compound	space group	theory	birefringence magnitude	refractive index n	experiment
ordered CaHf₀.₅Zr₀.₅O₃	P2₁/c	r2SCAN, of the electrons alone, at long wavelengths	0.018	2.043	-
Sc₂HfO₅	C2/c	r2SCAN, of the electrons alone, at long wavelengths	0.100	2.064	-
Zr(TeO3)2	P41212	r2SCAN, of the electrons alone, at long wavelengths	0.156	2.037	-
Hf₂ZrO₆	P4₂/nmc	HSE06, of the electrons alone, at long wavelengths	0.093	2.134	-
Hf₃SnO₈	P2	r2SCAN, of the electrons alone, at long wavelengths	0.068	2.078	-
ordered LuScGa₀.₅Al₁.₅O₆	P1̄	HSE06, of the electrons alone, at long wavelengths	0.039	1.964	-
CaZr2O5	Cmcm	r2SCAN, of the electrons alone, at long wavelengths	0.052	1.932	-
Mg₂Hf₅O₁₂	P1̄	r2SCAN, of the electrons alone, at long wavelengths	0.066	2.029	-
Y₂Hf₂O₇	Ama2	HSE06, of the electrons alone, at long wavelengths	0.037	1.993	-
YSbO3	P21/c	r2SCAN, of the electrons alone, at long wavelengths	0.100	2.011	-
ordered BaHf₀.₅Zr₀.₅O₃	Fm3̄m	r2SCAN, of the electrons alone, at long wavelengths	0.000	2.100	-
ThHf₂O₆	C2/m	HSE06, of the electrons alone, at long wavelengths	0.063	1.946	-
NdBO₃	Pnma	r2SCAN, of the electrons alone, at long wavelengths	0.095	1.887	refractive index = 1.903 (at 589 nm, greatest principal value)
eulytite (Bi₄Si₃O₁₂)	-	r2SCAN, of the electrons alone, at long wavelengths	0.000	1.983	refractive index = 2.05 (at 589 nm)
LaSc(BO3)2	P-1	r2SCAN, of the electrons alone, at long wavelengths	0.106	1.872	-
Sc₂TiO₅	Cmc2₁	r2SCAN, of the electrons alone, at long wavelengths	0.037	2.096	-